Computed values

N_O (site 10 of 12) in ordered W0.25Mo0.75O3 (space group Pm) (4.17% N doping) was studied in rVV10, where its calculated largest gap near EF equals 0.571 eV and its calculated occupied-unoccupied gap equals 0.284 eV.
Neutral Sb_P in ordered InP0.25As0.5Sb0.25 (space group Pmm2) (32-atom host supercell) was studied in PBEsol0 (remark: doubtful: the step to a band edge, which was taken from another method's bands, may not hold here), where its calculated largest gap near EF equals 0.650 eV and its calculated occupied-unoccupied gap equals 0.650 eV.
Within GGA-PBEsol, SnSi5C6 (space group Cm) is found to have a calculated largest gap near EF of 1.819 eV and a calculated occupied-unoccupied gap of 1.819 eV.
Within HSEsol, P_S (site 1 of 3) in AgLa3SiS7 (space group P63) (3.57% P doping) is found to have a calculated largest gap near EF of 1.713 eV, a calculated occupied-unoccupied gap of 0.942 eV, a total spin magnetic moment of the cell of 1 μ_B and a largest single-site spin moment (m_max) of 0.303 μ_B.
Co substituting for In in delafossite CuInO2 (space group R-3m) (1 in 7) was studied in HSE (remark: doubtful), where its calculated largest gap near EF equals 1.192 eV.
Within HSE, PbSiC2 (space group P3m1) is found to have a calculated largest gap near EF of 1.177 eV and a calculated occupied-unoccupied gap of 1.177 eV.
Within GGA-PBE, P_S (site 4 of 4) in Zn2CdS2Se (space group Cm) (8.33% P doping) (remark: doubtful: the moment doesn't fit the electron count, so bands are partly filled on this k-mesh) is found to have a calculated largest gap near EF of 0.958 eV and a calculated occupied-unoccupied gap of 0.000 eV.
Neutral V_Zn (4-fold site) in Sn3Zn2O8 (space group P63mc) (26-atom host supercell) was studied in HSE06@PBE, where its calculated largest gap near EF equals 1.950 eV, its calculated occupied-unoccupied gap equals 1.185 eV, its total spin magnetic moment of the cell equals 2 μ_B and its largest single-site spin moment (m_max) equals 0.260 μ_B.
Within HSE, a neutral C-on-Ti antisite in TiSiC2 (space group R3m) (64-atom cell) is found to have a calculated largest gap near EF of 1.875 eV and a calculated occupied-unoccupied gap of 1.875 eV.
Within HSE, Se_S in wurtzite cadmium sulphide (1 out of 18) is found to have a calculated largest gap near EF of 2.297 eV and a calculated occupied-unoccupied gap of 2.297 eV. Experiment gives undoped CdS (P63mc) a band gap of 2.4 eV (bulk).
Within GFN1-xTB (tight binding), neutral Si_i in GeSi2 (space group P-3m1) (in-plane biaxial strain of -1.2%, (0001) orientation (pseudocubic {111}), 54-atom simulation cell) is found to have a calculated largest gap near EF of 0.263 eV and a calculated occupied-unoccupied gap of 0.000 eV.
Within GGA-PBEsol, neutral V_O (site 1 of 2) in ordered LiTa0.5Nb0.5O3 (space group R3) (40-atom host supercell) is found to have a calculated largest gap near EF of 2.996 eV and a calculated occupied-unoccupied gap of 0.397 eV.
Within HSE06@PBE, neutral V_O (next to 3 Si) in ordered Sn0.25Si0.75O2 (space group Cmmm) (24-atom host supercell) is found to have a calculated largest gap near EF of 3.028 eV and a calculated occupied-unoccupied gap of 3.028 eV.
Within DFT-LDA, Mn substituting for Fe in ScBi2FeO6 (space group R3) (1 in 4) (remark: not the ground state) is found to have a calculated largest gap near EF of 0.570 eV and a calculated occupied-unoccupied gap of 0.092 eV.
Within rev-vdW-DF2, Pb substituting for Ca in BaCaTi2O6 (space group Pmm2) (1 in 4) is found to have a calculated largest gap near EF of 2.016 eV and a calculated occupied-unoccupied gap of 2.016 eV.
Within HSEsol, bismuth indate (space group R32) is found to have a calculated largest gap near EF of 2.754 eV and a calculated occupied-unoccupied gap of 2.754 eV.
WSeS (space group C2/m) was studied in GFN1-xTB (tight binding) (remark: doubtful: it relaxed to a cell whose proportions differ from the given one's by over 8%), where its calculated largest gap near EF equals 1.562 eV and its calculated occupied-unoccupied gap equals 1.562 eV. As measured, WSeS (P3m1) has an optical gap of 1.9 eV (film, 1 layer, 0 K, photoluminescence).
Within GGA-PBEsol, a neutral Sb vacancy (next to 6 Te) in a sheet of GeSb2Se2Te2 (28-atom cell) is found to have a calculated largest gap near EF of 0.672 eV and a calculated occupied-unoccupied gap of 0.000 eV.
Within GGA-PBEsol, Ga2S2Te (space group I41md) is found to have a calculated largest gap near EF of 1.870 eV and a calculated occupied-unoccupied gap of 1.870 eV.
A neutral N vacancy (next to 1 In and 5 Sc) in Sc4InN5 (space group C2/m) (30-atom cell) was studied in GGA-PBEsol, where its calculated largest gap near EF equals 0.387 eV and its calculated occupied-unoccupied gap equals 0.000 eV.
ordered In2S2.5Se0.5 (space group C2) was studied in HSE (remark: doubtful: the k-points may have missed a band edge, or a crossing of bands), where its calculated largest gap near EF equals 1.223 eV and its calculated occupied-unoccupied gap equals 1.223 eV.
Ta2TiMgO8 (space group P2) was studied in HSE, where its calculated largest gap near EF equals 4.444 eV and its calculated occupied-unoccupied gap equals 4.444 eV.
Within HSEsol, neutral V_N (next to 1 Al) in Al2GaYN4 (space group P3m1) (32-atom host supercell) is found to have a calculated largest gap near EF of 0.972 eV, a calculated occupied-unoccupied gap of 0.752 eV, a total spin magnetic moment of the cell of 1 μ_B and a largest single-site spin moment (m_max) of 0.179 μ_B.
Within r²SCAN, Ti_In in ordered Sc0.5In0.5N (space group R-3m) (+1.6% biaxial strain in the (0001) plane (cubic {111}), 14.3% Ti substitution) is found to have a calculated largest gap near EF of 1.548 eV and a calculated occupied-unoccupied gap of 0.000 eV.
Within DFT-LDA, In2Al2S5O (space group C2) is found to have a calculated largest gap near EF of 0.656 eV and a calculated occupied-unoccupied gap of 0.656 eV.
Se_As (next to 6 Na and 3 Sr) in SrNaAs (space group P-62m) (1 out of 9) was studied in GGA-PBEsol, where its calculated largest gap near EF equals 0.590 eV and its calculated occupied-unoccupied gap equals 0.000 eV.
Within GGA-PBEsol, Mg substituting for Na (site 3 of 4) in Na4FeO4 (space group P-1) (12.5% Mg) (remark: doubtful) is found to have a calculated largest gap near EF of 0.422 eV.
Within PBE+D3(BJ), ordered Al0.5In1.5S3 (space group R3) is found to have a calculated largest gap near EF of 1.028 eV and a calculated occupied-unoccupied gap of 1.028 eV.
Within r²SCAN, a neutral Zr vacancy (site 1 of 2) in HfZr2TiO8 (space group Pm) (24-atom cell) is found to have a calculated largest gap near EF of 1.766 eV and a calculated occupied-unoccupied gap of 0.000 eV.
Within r²SCAN0, ordered MoS1.5Se0.5 (space group P3m1) is found to have a calculated largest gap near EF of 2.033 eV and a calculated occupied-unoccupied gap of 2.033 eV. Experiment gives MoS1.5Se0.5 (alloy, P63/mmc) an optical gap of 1.79 eV (1 layer, photoluminescence).
Ge2SiN4 (space group Imma) was studied in PBE+D3, where its calculated largest gap near EF equals 2.377 eV and its calculated occupied-unoccupied gap equals 2.377 eV.
Within HSE06+D3(BJ), Cl_O in thenardite (sodium sulphate) (space group Fddd) (1 out of 16) is found to have a calculated largest gap near EF of 2.973 eV, a calculated occupied-unoccupied gap of 2.537 eV, a total spin magnetic moment of the cell of 1 μ_B and a largest single-site spin moment (m_max) of 0.127 μ_B.